{"formula": "AlP", "sg": "P-6m2", "xc": "GGA-PBEsol", "V/N [Å3/atom]": 16.5}
{"formula": "Au3Cl2Br", "sg": "I4/mmm", "xc": "GGA-PBE", "V/N [Å3/atom]": 23.5}
{"formula": "TaSbO5", "sg": "Pm", "case": "biaxially strained by -0.8% in the (100) plane", "xc": "SevenNet-0 (machine-learned potential)", "V/N [Å3/atom]": 14.0}
{"formula": "bcc In", "xc": "optB88-vdW", "V/N [Å3/atom]": 28.4, "observed": "In (I4/mmm): volume = 26.02 Å³/atom (diffraction)"}
{"formula": "KBiO2", "sg": "R-3m", "case": "under an applied pressure of 7.5 GPa", "xc": "PBE+D3", "V/N [Å3/atom]": 16.3, "observed": "KBiO2 (C2/c) at ambient pressure: volume = 18.92 Å³/atom (diffraction)"}
{"formula": "Pt3CoSi4", "sg": "Pm", "xc": "PET-OMat-S (machine-learned potential)", "V/N [Å3/atom]": 14.4}
{"formula": "TiTaNbN3", "sg": "P3m1", "xc": "r2SCAN meta-GGA", "V/N [Å3/atom]": 10.3}
{"formula": "CuScO2", "sg": "P-6m2", "xc": "DFT-LDA", "V/N [Å3/atom]": 11.7, "observed": "CuScO2 (P63/mmc): volume = 12.79 Å³/atom (300 K, diffraction)"}
{"formula": "SrEuMg4Sb4", "sg": "P2/m", "xc": "GGA-PBEsol", "V/N [Å3/atom]": 29.0}
{"formula": "cubic Ag2O", "xc": "r2SCAN meta-GGA", "V/N [Å3/atom]": 17.9, "observed": "volume = 17.98 Å³/atom (diffraction)"}
{"formula": "In2GaP2As", "sg": "P3m1", "xc": "rSCAN", "V/N [Å3/atom]": 24.8}
{"formula": "Rb2PdI6", "sg": "Fm-3m", "case": "-1.5% uniaxial strain along [111]", "xc": "GGA-PBEsol", "V/N [Å3/atom]": 37.2, "observed": "unstrained Rb2PdI6 (Fm-3m): volume = 38.87 Å³/atom (diffraction)"}
{"formula": "Al2TeSe", "sg": "R3m", "xc": "DFT-LDA", "V/N [Å3/atom]": 26.6}
{"formula": "Hf2Ag", "sg": "I4/mmm", "xc": "GGA-PBEsol", "V/N [Å3/atom]": 19.8}
{"formula": "YInGa2O6", "sg": "R3", "xc": "MACE-MPA-0 (machine-learned potential)", "V/N [Å3/atom]": 11.7}
{"formula": "In4PAs3", "sg": "Amm2", "xc": "GGA-PBE", "V/N [Å3/atom]": 28.8}
{"formula": "YSeH", "sg": "P-6m2", "case": "uniaxially strained by -1.2% along [11-20]", "xc": "DFT-LDA", "V/N [Å3/atom]": 15.5}
{"formula": "Ge6Si5C", "sg": "P3m1", "case": "at 10 GPa", "xc": "GFN1-xTB (tight binding)", "V/N [Å3/atom]": 19.3}
{"formula": "GdGa2AlO6", "sg": "R3", "xc": "MACE-MPA-0 (machine-learned potential)", "V/N [Å3/atom]": 10.7}
{"formula": "Na2TaNbO6", "sg": "R-3", "case": "-3% uniaxial strain along [0001]", "xc": "PET-MAD-S 1.6 (machine-learned potential)", "V/N [Å3/atom]": 11.6}
{"formula": "As2Te3", "sg": "C2/m", "case": "uniaxially strained by +1.6% along [100]", "xc": "PBEsol+D3", "V/N [Å3/atom]": 27.7, "observed": "unstrained As2Te3 (C2/m): volume = 28.35 Å³/atom (300 K, diffraction)"}
{"formula": "Ni3Pt", "sg": "R-3m", "xc": "EAM (force field)", "V/N [Å3/atom]": 11.8}
{"formula": "CsPbI3", "sg": "P4/mbm", "case": "biaxially strained by -1.5% in the (001) plane", "xc": "PET-MAD-S 1.6 (machine-learned potential)", "V/N [Å3/atom]": 48.1, "observed": "unstrained CsPbI3 (Pnma): volume = 47.46 Å³/atom (295 K, diffraction)"}
{"formula": "chalcopyrite CuGaSe2", "case": "biaxially strained by +1.5% in the (001) plane", "xc": "MACE-MPA-0+D3(BJ) (machine-learned potential)", "V/N [Å3/atom]": 22.0, "observed": "unstrained CuGaSe2 (I-42d): volume = 21.76 Å³/atom (293 K, diffraction)"}